We ran r²SCAN on MoSe2:Ta (N_Ta = 10^20.6 cm⁻³, T_growth = 1100 °C, anion share = 0.65) (remark: an upper limit) and found that its decimal logarithm of the compensation charge density in cm⁻³ is 12.
We ran r²SCAN+rVV10 on ordered GeSe0.5S0.5 (#11) and found that its formation enthalpy is -0.2 eV per atom.
When TaNbO2N2 (P-1) is calculated with DD-r²SCANH with spin-orbit coupling, the offset of the lowest direct gap above the band gap computed with DD-r²SCANH is 0.21 eV.
When the (0 0 1) facet of Al2BaGe2 (#139) is calculated with GGA-PBE, the surface energy per unit area is 0.4 J/m^2.
When Pt2KP2 (#12) is calculated with r²SCAN, the net spin moment is 0.0 μ_B/atom.
When AlInMgO4 (#12) is calculated with r²SCAN, the net spin moment is 0.0 μ_B/atom.
When the (1 1 0) facet of lutetium nickel borocarbide (#139) (NSP calculation) is calculated with r²SCAN, the surface energy per unit area is 2.0 J/m^2.
We ran PBEsol on Si: the Si(001) surface with 1 Al and 3 H added, structure a361eb and found that its E − E_start is -1.40 eV.
When BiCd2O2(PO4) (Cmc21) is calculated with r²SCAN, the formation enthalpy is -1.8 eV per atom.
When EuNiIn2 (Cmcm) is calculated with r²SCAN, the formation enthalpy is -0.5 eV per atom.
When CuZn2ScS4 (P3m1) is calculated with r²SCAN, the formation enthalpy is -1.2 eV per atom.
When ordered MgTe0.25Se0.5S0.25 (#115) is calculated with r²SCAN+rVV10, the calculated density is 3.22 g/cc, the energy relative to the most stable decomposition products is 48 meV atom⁻¹ and the atomisation energy per atom is 3.65 eV per atom.
When the (1 0 0) facet of Mo2MgS7 (#113) is calculated with r²SCAN+rVV10, the surface energy per unit area is 0.3 J/m^2.
We ran r²SCAN on Sn3PtIr2Y3 (#189) and found that its calculated density is 10.44 g/cc, its atomisation energy per atom is 5.66 eV per atom and its density of states at the Fermi energy is 0.445 per eV per atom.
When LaSI (P4/nmm) is calculated with r²SCAN+D4, the atomic volume is 31 A^3/atom.
We ran HSE on ilmenite-type ZnTiO3 (R-3) and found that its atomic volume is 10 A^3/atom.
We ran r²SCAN+rVV10 on PtTeSe (#12) and found that its net spin moment is 0.0 μ_B/atom.
When ThCr2Si2-type Co2LaSi2 is calculated with r²SCAN, the atomic volume is 16 A^3/atom. In the lab, it shows a volume of 16.27 Å³/atom (diffraction).
When SnSm6Tl7Se14 (#148) is calculated with r²SCAN+rVV10, the formation enthalpy is -1.4 eV per atom.
When ordered Cd0.5Zn0.5Se0.5S0.5 (#156) is calculated with DD-RSH-CAM with spin-orbit coupling, the calculated smallest vertical gap relative to the band gap Eg, both from DD-RSH-CAM is 0.00 eV.
We ran r²SCAN on the (1 2 1) facet of Cu4Zr3Ge4 (#71) (remark: on (121), with the saddle 0.22 eV below the gas) and found that its r2SCAN activation energy for NH3 dissociation from the gas phase is 0.00 eV.
When Cu4EuAs2 (#166) is calculated with r²SCAN, the net spin moment is 1.0 μ_B/atom.
When PbCu2ScP2 (#164) is calculated with r²SCAN, the calculated electronic band gap is 0.0 eV.
We ran r²SCAN+rVV10 on ScRb3As2 (#72) and found that its atomic volume is 36 A^3/atom.